BSe (R-3m), at 1 GPa
functional: r2SCAN+D3(BJ)
calculated smallest valence-to-conduction band gap at the same k-point: 3.196 eV

Al3 As1 P2 (P3m1)
functional: ωB97X
calculated smallest valence-to-conduction band gap at the same k-point: 7.792 eV

LiBaSrCuO4 (Pmmm)
functional: HSEsol
average electron effective mass: 1.22 m_e

In2 Pd1 (I4/mcm), under biaxial strain of +1.6% in the (100) plane
functional: HSE06
remark: without LO-TO splitting
highest optical phonon frequency at Γ: 183 cm⁻¹

C3 Pb2 Sn3 (R3m)
functional: PBEsol
formation energy per atom: 0.77 eV atom⁻¹

Cu7AgO4 (C2/m)
functional: PBEsol
remark: doubtful: the cell and its end members may not have kept one structure
energy of mixing ΔE_mix (reference states: Cu2O and Ag2O, both in space group Cmcm): 6.564 meV atom⁻¹

Au1 Hf1 Mg1 Zn1 (F-43m)
functional: HSE06
bulk elastic modulus: 109 GPa

Al2 Hf1 Mn3 (P4/mmm)
functional: MACE-MPA-0 (machine-learned potential)
V/N: 14.2 Å³ per atom

La1 Ni4 Zn2 (I4/mmm)
functional: PBEsol
remark: without LO-TO splitting
highest optical phonon frequency at Γ: 270 cm⁻¹

Mo1 O3 Y1 (Pnma)
functional: r2SCAN
remark: not the ground state
V/N: 12.3 Å³ per atom

hexagonal Sb2Te (P-3m1), (10-10) biaxial strain, ε∥ = +1.5%, ε⊥ = 0
functional: rVV10
lowest zone-centre optic mode frequency (negative when imaginary): 21.25 cm⁻¹

Al3 As4 In2 Sb1 (R3m), at the lattice parameters of In2Al3P4Sb
functional: SevenNet-l3i5 (machine-learned potential)
lowest zone-centre optic mode frequency (negative when imaginary): 24.51 cm⁻¹

Hg1 Mg2 N2 (C2/m)
functional: PBEsol
average electron effective mass: 0.28 m_e

Hf4 O2 S1 Zn1 (P-6m2)
functional: MACE-MPA-0 (machine-learned potential)
shear modulus (VRH average): 49.33 GPa
E_VRH: 132.9 GPa
second-order elastic constant C11: 211.6 GPa
second-order elastic constant C12: 123.0 GPa
second-order elastic constant C13: 114.7 GPa
second-order elastic constant C33: 179.5 GPa

černýite (copper cadmium tin sulfide), at a pressure of 1.5 GPa
functional: HSE06
volumetric change: -2.126 %

PtNiSi2 (P4mm)
functional: HSE06
calculated band gap: 0.00 eV

Ba2TiPtO6 (Fm-3m)
functional: WC
remark: doubtful: it includes the strain energy of another functional's geometry
formation energy per atom: -2.38 eV atom⁻¹

Al5 Rh2 Ru3 (P2/m)
functional: MACE-MPA-0 (machine-learned potential)
bulk elastic modulus: 202 GPa

Ca4 Po3 Te1 (Pm-3m), under biaxial strain of +2.4% in the (001) plane
functional: PBEsol
lowest zone-centre optic mode frequency (negative when imaginary): 38.19 cm⁻¹
average high-frequency dielectric constant: 7.555
n∞ (orientational average): 2.749

GaGeTe (C2/m)
functional: HSE06
calculated band gap: 0.90 eV

Ba1 In2 Sr1 Zn2 (P-3m1)
functional: HSE06
V/N: 29.4 Å³ per atom

Br4 Cl1 Ga2 I1 (P1)
functional: r2SCAN+D3(BJ)
lowest zone-centre optic mode frequency (negative when imaginary): 58.18 cm⁻¹

Ga5 Ru1 Sc1 (P4/mmm)
functional: HISS
calculated band gap: 0.00 eV

Hf2ZrS6 (Cm)
functional: r2SCAN
unit-cell edge length a: 18.75 angstrom
unit cell dimension b: 3.690 angstrom
lattice constant c: 5.925 angstrom
theoretical density: 5.190 g/cm3
avg. NN distance rNN: 2.526 angstrom
angle β between the conventional lattice vectors a and c: 90.50 °

Pd1 Pt1 Rh2 (I-4m2)
functional: r2SCAN
phonon resistivity ρph perpendicular to c at T = 300 K: 9.001 μΩ-cm
c-axis electron-phonon resistivity at 300 K: 15.98 μΩ-cm
EPC constant λ: 0.385
mean free path le of conduction electrons at 300 K: 5.605 nm

Ca2 S2 Te2 Th1 (Cmmm)
functional: HLE17
calculated band gap: 1.51 eV

La2Rh2AlSi (P4mm)
functional: TM
V/N: 21.5 Å³ per atom

Ca1 Mg1 S1 Se1 (Amm2)
functional: HSE06
remark: doubtful: the cell and its end members may not have kept one structure
energy of mixing ΔE_mix (reference states: CaMgS2 and CaMgSe2, both in space group Cmcm): 18.08 meV atom⁻¹

SrMgAg2Zn2 (P-3m1)
functional: PBEsol
D(E) averaged from about 0.2 eV below to about 0.2 eV above EF: 0.423 states/eV per atom

In1 N3 Sc2 (Immm), +2% strain applied along the [100] axis
functional: r2SCAN
calculated smallest valence-to-conduction band gap at the same k-point: 2.041 eV

L12 TiNi3
functional: TPSS
formation energy per atom: -0.47 eV atom⁻¹
lab value: TiNi3 (P63/mmc): formation enthalpy -175 kJ/mol (solution calorimetry in liquid Al)

Al2 Ni2 Ta1 V1 (P-4m2)
functional: r2SCAN
theoretical density: 7.426 g/cm3
avg. NN distance rNN: 2.439 angstrom
unit-cell edge length a: 3.996 angstrom
lattice constant c: 5.646 angstrom
average Ni-site bond length (8 nearest neighbors): 2.447 angstrom